At the HSE06 hybrid DFT level, ZrBaP2 (R-3m) shows a theoretical band gap of 0.00 eV.

According to LAK, FePtIrTi (Pmmm) (remark: doubtful) has a net magnetic moment of 0.68 μB per atom.

According to MACE-MPA-0 (machine-learned potential), ordered AlP0.4As0.6 (Cm) (at 6 GPa) (remark: without LO-TO splitting) has a highest zone-center phonon frequency of 440 cm⁻¹.

At the rVV10 level, epsilon-MoO3 shows a volume of 12.9 Å³ per atom. In the lab, MoO3 (Pnma) shows a volume of 12.69 Å³/atom (diffraction).